Computed values

Crystal	Symmetry	System	Theory	Remark	Result	lab value
InGa3Se2S2	P3m1	Si_Ga (next to 1 In and 3 Se), 1 in 12	PBE+D3(BJ)	doubtful: the moment doesn't fit the electron count, so bands are partly filled on this k-mesh	net spin moment of the cell 0.777 μB; largest spin moment on one atom 0.059 μB	-
AlPO4	I-4	(100) surface, 5.1 Å film	GGA-PBE	-	ionization potential 8.38 eV	-
CaPd2As2	I4/mmm	(100) surface, 6.4 Å film	vdW-DF	-	theoretical band gap 0.00 eV	bulk CaPd2As2 (I4/mmm): band gap 0 eV (a metal, no gap)
(110) AgCu2Al3 surface	P2/m	7.1 Å film	DFT-LDA	-	work function 4.63 eV	-
(11-20) ZrTaC2 surface	R-3m	6.4 Å film	PET-OMAD-S (machine-learned potential)	-	surface energy 3.52 J/m2	-
Rh2SbSe8	P-1	-	r2SCAN meta-GGA	-	density of states within about 0.4 eV of the Fermi level 0.371 states/eV per atom	-
PbSnSe2	P4/nmm	-	GGA-PBE	-	lattice constant a 4.335 Å; lattice constant c 12.33 Å; density 6.935 g/cm³; mean distance to the nearest neighbour 3.009 Å; shortest distance between two atoms 2.953 Å	-
(010) CrB-type HfNi surface	-	4.9 Å film	GGA-PBEsol	-	density of states within about 0.2 eV of the Fermi level 0.903 states/eV per atom	-
ScAgGe	P31m	neutral Sc interstitial, 27-atom cell, from the pure elements	PET-OMAD-S (machine-learned potential)	doubtful: a label or description may not fit the structure that was computed	formation energy 2.88 eV	-
Hf2SSe2Te	P3m1	neutral S-on-Te antisite, 24-atom cell, from the pure elements	r2SCAN+D3(BJ)	-	formation energy -1.31 eV	-
(11-20) R8 germanium surface	-	12.5 Å film, hydrogen-capped	GGA-PBE	-	electron affinity 4.10 eV	-
Cu4InGa3O8	P2/m	Zn_Cu (site 1 of 2), 1 in 8	PET-OMat-S (machine-learned potential)	-	substitution energy -0.03 eV	-
(11-20) ordered Zr0.5Ti0.5N surface	R-3m	4.7 Å film	GGA-PBE	-	work function 3.02 eV	-
ordered AlP0.5As0.5	R-3m	neutral v_Al, 52-atom cell	GGA-PBE	-	mean outward shift of the defect site's first shell of neighbours 0.085 Å; largest shift of a host atom 0.136 Å	-
(100) MgPb surface	Pmma	13.3 Å film	PBE+D3(BJ)	doubtful	density of states within about 0.2 eV of the Fermi level 0.389 states/eV per atom	-
(010) BeNi3Al2 surface	Cmmm	12.0 Å film	PW91	-	theoretical band gap 0.00 eV	-
Ta5NbC2N4	Imm2	-	PET-OMat-S (machine-learned potential)	-	volume 11.8 Å³/atom	-
CoPtNi	-	thin film exposing the (001) face, about 13 Å thick ({0001} on the underlying hexagonal axes), with Au for the outermost Pt	PW91	-	theoretical band gap 0.00 eV	-
ScGaAl2N4	Pm	C_N (next to 3 Al and 1 Sc), under +3% of biaxial strain in the (010) plane ({11-20} on the underlying hexagonal axes), 1 in 16	GGA-PBEsol	-	net spin moment of the cell 1 μB; largest spin moment on one atom 0.388 μB	-
alpha-Ti	P63/mmc	(11-20) surface, 10.3 Å film	MEAM (force field)	-	surface energy 2.55 J/m2	Ti (P63/mmc): mean surface energy 1.7 J/m²
Co3NiSi8	Cmmm	neutral Ni-on-Si antisite (next to 2 Co and 2 Ni), 24-atom cell	GGA-PBEsol	-	mean outward shift of the defect site's first shell of neighbours 0.040 Å; largest shift of a host atom 0.042 Å	-
(010) Ag2GeS3 surface	Cmc2_1	10.4 Å film	GGA-PBEsol	-	electron affinity 4.63 eV	-
Mo2SSe3	P3m1	Bi substituting for Mo (next to 6 Se), 1 in 8	PBE+D3(BJ)	doubtful	net spin moment of the cell 0.255 μB; largest spin moment on one atom 0.033 μB	-
Al6P3As2Sb	C2	-	SevenNet-0 (machine-learned potential)	-	lowest optical phonon at the zone centre (negative if imaginary) 93.13 cm⁻¹	-
HfZrSn2S4Se4	-	atomically thin sheet	GGA-PBE	-	density of states within about 0.4 eV of the Fermi level 0.141 states/eV per atom; energy of mixing from HfSnS2Se2 and ZrSnS2Se2 as such sheets 0.029 meV/atom	-
(101) indium monotelluride-I surface	-	5.5 Å film	GGA-PBE	-	mean distance to the nearest neighbour 2.946 Å; distance between the film's outermost nuclei 3.109 Å; shortest distance between two atoms 2.844 Å	-
W2MoTe3Se3	-	atomically thin sheet	GGA-PBEsol	-	theoretical band gap 1.34 eV	-
SnSi5Ge6	P3m1	neutral Ge vacancy (site 4 of 6), 36-atom cell, from the pure elements	revPBE	doubtful: it includes the strain energy of another functional's geometry	formation energy 2.36 eV	-
TaRuN	P4/nmm	neutral Ru_Ta, 24-atom cell, from the pure elements	PW91	doubtful: it includes the strain energy of another functional's geometry	formation energy 3.49 eV	-
InBP2	-	(11-20) film, about 7 Å thick (on the ordered crystal's own axes), with N for the outermost P	GGA-PBEsol	-	mean distance to the nearest neighbour 1.896 Å; height between the outermost atoms 5.096 Å; distance from a replaced site to the nearest atom of the rest of the film 1.386 Å	-
ordered Hf0.5Zr0.5O2	Pc	Ti_Zr, 1 in 4	r2SCAN meta-GGA	-	lattice constant a 5.086 Å; lattice constant b 5.149 Å; lattice constant c 5.278 Å; mean distance from the doped site to its 7 nearest neighbours 2.094 Å; change in volume per atom -1.977 %	-
ordered Ge0.875Si0.125	R3	In_Si, 1 in 4	AM05	doubtful: the average over energy may be far from the value at the Fermi level itself, and can even change the other way	density of states within about 0.4 eV of the Fermi level 0.191 states/eV per atom	-